First-principles data

crystal, space group, system, measured, functional, remark, result
zinc blende Al0.83Sc0.17N doped with 2.08% Y on the cation sites, -, "fully relaxed Al39Sc8YN48 supercell, one special quasi-random structure", -, r2SCAN+rVV10, the same calculation in HSE06 missed its lab check, calculated band gap (counting any defect levels) 3.3 eV
bilayer of α-In2Se3 (fourfold side down) in AbBcA BaAcB stacking, -, "stacking written from the bottom layer up, anion sites capitalized", -, r2SCAN+rVV10, "not checked against measurements; rough, as the gap is nearly or fully closed; a layer's own planes slip at some shifts, so it may keep its form only by symmetry", calculated band gap 0.1 eV
rutile TiO2, -, "(111) film strained 50% of the way to the lattice of MoO2, space group C2/c", -, DD-PBE0 on r2SCAN+rVV10 geometries, not checked against measurements, calculated band gap 3.2 eV
polar orthorhombic (Pca21) HfO2 with Sr on 3.12% of the cation sites and compensating vacancies on 1.56% of the O sites, -, "(111) film at -1% biaxial strain, one quasi-random Hf31SrO63 cell, lowest unconstrained path found for polarization reversal in 32 formula units", -, HSE06 on r2SCAN+rVV10 geometries, -, calculated band gap (at the transition state) 5.4 eV
t-phase (P42/nmc) Hf0.5Zr0.5O2 with La and Si dopants on 12.5% and 6.25% of the cation sites and compensating vacancies on 3.12% of the O sublattice, -, "fully relaxed Hf13Zr13La4Si2O62 supercell, one special quasi-random structure", -, HSE06 on r2SCAN+rVV10 geometries, "not checked against measurements; the tetragonal cell is distorted, and is tetragonal only on average", calculated band gap (counting any defect levels) 5.5 eV
WO2Cl2, Pmc21, -, WO2Cl2 (Cc): band gap 2.8 eV (UV-vis diffuse reflectance), r2SCAN+rVV10//rev-vdW-DF2, has imaginary modes; on a k-mesh that can miss the band edges, calculated band gap 2.4 eV
"Lu- and Nb-codoped o-HfO2 (Pca2₁), Lu at 12.5% and Nb at 12.5% of the cation sublattice", -, "fully relaxed, one Hf24Lu4Nb4O64 SQS, lowest unconstrained polarization switching pathway found for 32 f.u.", -, HSE06 on r2SCAN+rVV10 geometries, -, calculated band gap (at the transition state) 4.7 eV
tetragonal (P42/nmc) HfO2 with Sc on 6.25% of the cation sites and Ta on 6.25% of the cation sites, -, "stress-free, one quasi-random Hf28Sc2Ta2O64 cell", -, DFT-PBEsol, not checked against measurements, calculated band gap (counting any defect levels) 3.9 eV
anatase TiO2 with 2 Al for Ti and 1 Mo for Ti in 8 formula units, -, "lowest arrangement found, stress-free, space group Cm", -, HSE06 on r2SCAN+rVV10 geometries, not checked against measurements, calculated band gap 3.4 eV
tetragonal P42/nmc ZrO2 with Ge substituting 6.25% of the cations, -, "polar-phase (001) in-plane lattice, ε∥ = +1%, this phase in its lowest-energy epitaxial orientation, single quasirandom Zr30Ge2O64 supercell", -, r2SCAN+rVV10, "not checked against measurements; the tetragonal cell is distorted, and is tetragonal only on average", calculated band gap (counting any defect levels) 4.7 eV
perovskite SrZrO3, -, "(001) film at +3% biaxial strain, space group Pnma", -, DD-PBE0 on r2SCAN+rVV10 geometries, not checked against measurements, calculated band gap 5.5 eV
"6.25 cat.% Ce-doped tetragonal ZrO2 (P42/nmc), dopants filling adjacent cation planes in turn normal to the polar-phase b axis", -, "Zr30Ce2O64 supercell, zero stress", -, DFT (LDA), not checked against measurements, calculated band gap (counting any defect levels) 2.5 eV
noncentrosymmetric orthorhombic Pca2₁ polymorph of Hf0.5Zr0.5O2, -, "polar-phase (001) in-plane lattice, ε∥ = +2%, this phase in its lowest-energy epitaxial orientation, single quasirandom Hf16Zr16O64 supercell", -, HSE06 on r2SCAN+rVV10 geometries, not checked against measurements, calculated band gap 5.6 eV
"Sc- and F-doped o-ZrO2 (Pca2₁), Sc on 3.12% of cation sites and F on 1.56% of anion sites", -, "fully relaxed Zr31ScO63F supercell, one special quasi-random structure", -, DFT-HSE06, not checked against measurements, calculated band gap (counting any defect levels) 5.6 eV
t-phase (P42/nmc) HfO2 with Gd and Ce dopants on 12.5% and 6.25% of the cation sites and compensating vacancies on 3.12% of the O sublattice, -, "fully relaxed Hf26Gd4Ce2O62 supercell, one special quasi-random structure", -, DFT-HSE06, "not checked against measurements; the tetragonal cell is distorted, and is tetragonal only on average; 4f levels left out", calculated band gap (counting any defect levels) 3.7 eV
wurtzite AlN with In on 50% of the cation sites, -, "stress-free, one quasi-random Al24In24N48 cell", -, HSE06 on r2SCAN+rVV10 geometries, this method missed its lab check, calculated band gap (counting any defect levels) 2.5 eV